First-principles data

Crystal & Space group & System & Functional & Remark & Result & measured \\
\hline
Sr(NO₃)₂ & Pa-3 & - & HSE06+D3 & - & compression modulus 36 GPa & bulk modulus 33.66 GPa (293 K, from ultrasonic elastic constants) \\
FeGa₃ & P4₂/mnm & - & r2SCAN-L & - & a-axis lattice constant 6.223 angstrom; unit-cell parameter c 6.544 angstrom & a = 6.26, c = 6.58 Å (diffraction) \\
Fe₂MnSi & Fm-3m & - & OFR2 & - & a-axis lattice constant 5.538 angstrom & a = 5.671 Å (experiment) \\
BaSn5 & P6/mmm & - & RPBE & - & mean atomic volume 32.0 A^3/atom & - \\
cubic AlN & F-43m & - & PBE+D3 & without LO-TO splitting & highest-frequency Γ mode without LO–TO splitting 654 cm⁻¹ & AlN (F-43m): highest zone-centre phonon 646 cm⁻¹ (film, infrared spectroscopic ellipsometry) \\
C15 ZrCo₂ & - & - & LDA & - & magnetization M 0.00 μB/atom & - \\
B20 CoSi & P213 & - & PBE0 & - & magnetization M 0.50 μB/atom & - \\
Sm₂Mn₃Sb₄S₁₂ & C2/m & - & r2SCAN0 & - & mean atomic volume 22.4 A^3/atom & volume 22.05 Å³/atom (293 K, diffraction) \\
AuTeI & P21/c & on the r2SCAN+rVV10 structure & HISS & - & calculated energy band gap 1.54 eV & optical gap 0.9 eV (approximate value, spectral reflectance) \\
ZrCl3 & P63/mcm & - & optB86b-vdW & - & magnetization M 0.00 μB/atom & - \\
zincochromite (ZnCr₂O₄) & - & - & HSEsol & in its own antiferromagnetic order & magnetization M 0.00 μB/atom & - \\
kamiokite (Fe₂Mo₃O₈) & - & - & r2SCAN+D4 & - & mean atomic volume 10.9 A^3/atom & volume 11.16 Å³/atom (diffraction) \\
KYbSiS₄ & P2₁ & - & rev-vdW-DF2 & - & ΔHf -1.32 eV/atom & - \\
rock salt EuS & - & - & revPBE+D3 & - & longitudinal sound velocity 4.19 km/s; speed of sound (shear) 2.58 km/s; T_Debye 285 K & Debye temperature 208 K (calorimetric, specific heat) \\
Ce₂O₃ & P-3m1 & - & vdW-DF2 & - & ΔHf -3.73 eV/atom & formation enthalpy -1801 kJ/mol, or -3.733 eV/atom (trigonal) \\
LiV3O8 & P21/m & - & r2SCAN+rVV10 & the highest of several in any direction & Γ-point LO phonon wavenumber 1067 cm⁻¹ & - \\
KBiSe2 & R-3m & on the r2SCAN+rVV10 structure & LAK & - & calculated minimum direct band gap 2.09 eV & KBiSe2 (alloy, Fm-3m): band gap 0.84 eV (diffuse reflectance) \\
Ba₃Sr₂Ti₅O₁₅ & C2/m & - & rVV10 & - & ΔHf -3.36 eV/atom & - \\
ferberite (FeWO₄) & P2/c & - & LDA & - & a-axis lattice constant 4.565 angstrom; b-axis lattice constant 5.572 angstrom; unit-cell parameter c 4.869 angstrom; angle between the a and c axes 89.33 degrees & a = 4.742, b = 5.722, c = 4.971 Å (synchrotron powder XRD, on the paper's own axes) \\
honeycomb Na₂IrO₃ & - & - & AM05 & the same as without the splitting, since it is a metal in AM05 & top Γ-point phonon frequency ν_max with the long-range dipole-dipole (LO-TO) correction 542 cm⁻¹ & - \\
anatase TiO₂ & - & - & HSE06+D3 & - & calculated minimum direct band gap 4.07 eV & smallest direct gap 3.5 eV (anatase) \\
Ruddlesden-Popper Ba₃Zr₂S₇ & P4₂/mnm & on the r2SCAN+rVV10 structure & G0W0@r2SCAN, plus r2SCAN's shift by spin-orbit coupling & - & calculated minimum direct band gap 1.97 eV & band gap 1.28 eV (single crystal, 295 K, photoluminescence peak) \\
cubic SrCl₂ & - & - & BLYP & - & ΔHf -2.62 eV/atom & formation enthalpy -828 kJ/mol (standard enthalpy, from Born-Haber cycle data) \\
Fe₂BP₃O₁₂ & P6₃/m & - & PBE0 & - & calculated energy band gap 4.93 eV & - \\